DFT results

- NpCl4 [I41/amd], (110) surface, 11.6 Å film: DFT (PBEsol) total magnetic moment per atom 0.60 μB per atom
- FeGeY(100) slab [I4/mmm], d_slab = 8.0 Å: DFT-LDA total magnetic moment per atom 0.36 μB per atom
- Sr2Ni3, (100) film, about 8 Å thick, with Eu for the outermost Sr: r2SCAN meta-GGA total magnetic moment per atom 1.58 μB per atom
- Al2B2Fe3(110) slab [Cmmm], d_slab = 11.4 Å: optB88-vdW total magnetic moment per atom 0.40 μB per atom
- Br5Cs2FRe(100) slab [I4mm], d_slab = 14.9 Å: DFT (PBEsol) (remark: not the ground state) total magnetic moment per atom 0.33 μB per atom
- Ir4Mn [I4/m]: r2SCAN meta-GGA (remark: not the ground state) total magnetic moment per atom 0.68 μB per atom
- Fe3Mn2(100) slab [C2/m], d_slab = 5.7 Å: DFT-LDA total magnetic moment per atom 2.35 μB per atom
- Co3FeNi8(10-10) slab [P-31m], d_slab = 11.0 Å: DFT (PBEsol) total magnetic moment per atom 1.08 μB per atom
- CMn6NSn2 [C2/m]: BEEF-vdW total magnetic moment per atom 1.32 μB per atom
- Fe4MoTa(10-10) slab [P-3m1], d_slab = 4.0 Å: DFT (PBEsol) total magnetic moment per atom 1.07 μB per atom
- Fe6Co [I4/mmm], (110) surface, 4.0 Å film: r2SCAN meta-GGA total magnetic moment per atom 2.71 μB per atom
- CoNi2Pt(100) slab [I4/mmm], d_slab = 9.0 Å: r2SCAN meta-GGA total magnetic moment per atom 0.97 μB per atom
- Br6CrMgRb, (11-20)-oriented film, thickness ≈ 10 Å, I substituted for the outermost Br: HSE06 hybrid DFT total magnetic moment per atom 0.33 μB per atom
- PrRuGe [P4/nmm]: HSE06 hybrid DFT total magnetic moment per atom 0.86 μB per atom
- CoF6K2 [Fm-3m]: TASK total magnetic moment per atom 0.56 μB per atom
- UPd2Ge2 [I4/mmm], (100) surface, 6.1 Å film: DFT (PBEsol) (remark: not the ground state) total magnetic moment per atom 0.56 μB per atom
- CoNi4Rh2Ru5 [Cm]: HSEsol total magnetic moment per atom 0.91 μB per atom
- CrLaSe3(010) slab [Pnma], d_slab = 7.9 Å: DFT (PBEsol) total magnetic moment per atom 0.60 μB per atom
- Li2Na2NpO5(010) slab [Cm], d_slab = 9.0 Å: HSE12s total magnetic moment per atom 0.10 μB per atom
- Ru2IrRhCo [C2/c]: mBEEF total magnetic moment per atom 0.35 μB per atom
- Cu2MnNi(100) slab [I-4m2], d_slab = 3.6 Å: DFT (PBEsol) total magnetic moment per atom 1.14 μB per atom
- As2CaFeNi [I-4m2]: OFR2 (remark: not the ground state) total magnetic moment per atom 0.42 μB per atom [lab value: As2CaFeNi (alloy, I4/mmm): saturation moment per atom = 0.04 μB (1.8 K, SQUID magnetization isotherm)]
- FeMgSc2(110) slab [P4/mmm], d_slab = 4.4 Å: MS1 total magnetic moment per atom 0.31 μB per atom
- AlCo5(10-10) slab [P-62m], d_slab = 14.9 Å: DFT (PBEsol) total magnetic moment per atom 1.17 μB per atom
- FOV [P41212]: r2SCAN meta-GGA total magnetic moment per atom 0.67 μB per atom
- Al3Co3GaIr [Pmmm]: DFT (PBEsol) total magnetic moment per atom 0.02 μB per atom
- XA-type CoFe2Si(110) slab, d_slab = 5.9 Å: optB88-vdW total magnetic moment per atom 1.38 μB per atom
- MnN3SrZr, (110)-oriented film, ca. 9 Å thick, in the ordered crystal's own setting, outermost Sr sites occupied by Pb: r2SCAN meta-GGA total magnetic moment per atom 0.50 μB per atom
- FeCoNi2 [P-3m1], (11-20) surface, 3.7 Å film: r2SCAN meta-GGA total magnetic moment per atom 1.66 μB per atom
- AsAuC2Mn4(11-20) slab [P-6m2], d_slab = 7.4 Å: r2SCAN meta-GGA total magnetic moment per atom 1.48 μB per atom
- HfN4Nb2V(11-20) slab [P3m1], d_slab = 7.4 Å: r2SCAN meta-GGA (remark: doubtful) total magnetic moment per atom 0.16 μB per atom
- Al5CoCu3Ni(110) slab [P4mm], d_slab = 8.2 Å: r2SCAN+rVV10 total magnetic moment per atom 0.06 μB per atom